r2SCAN run on YScIn₂N₄ in C2/m, +2.4% biaxial (001) strain at constant perpendicular cell length finished: calculated band gap = 1.91 eV
LDA run on GaAl2Sb3 in C222 finished: calculated band gap = 0.69 eV
SCAN0 run on Be₃CdTe₄ in P-43m, in the Be₃ZnTe₄ lattice finished: calculated band gap = 3.33 eV
r2SCAN+D3(BJ) run on AlBr₂I in P-1, at p = 6 GPa finished: calculated band gap = 2.88 eV
r2SCAN run on MgZn₂O₃ in P31m finished: calculated band gap = 2.02 eV; vs experiment: MgZn2O3 (alloy, P63mc): band gap 3.99 eV (film, optical transmission)
MGGAC run on GaAlB2P4 in Pm, -1.6% biaxial strain in the (100) plane finished: calculated band gap = 0.95 eV
r2SCAN+D3(BJ) run on ordered CuGa₀.₅Al₀.₅Se₂ in I-4, [110], [001] shear strain component = +5.4% finished: calculated band gap = 0.98 eV; vs experiment: unstrained CuGa0.5Al0.5Se2 (alloy): band gap 2.21 eV (single crystal, 10 K, from A exciton series, wavelength-modulated reflectivity)
r2SCAN+rVV10 run on MgMoSe4 in C2/c, +3% biaxial strain in the (010) plane, other dimensions held finished: calculated band gap = 0.19 eV
HISS run on LiCo₂Ge in I4/mmm finished: calculated band gap = 0.00 eV
HSE06 run on B₅P₂AsBiSb in P1 finished: calculated band gap = 1.62 eV
HISS run on BaGd2O3 in C2/m finished: calculated band gap = 0.00 eV
HSE06 run on Co₂MnNiB₂ in Fmm2, [001], [100] shear strain component = +0.75% finished: calculated band gap = 0.00 eV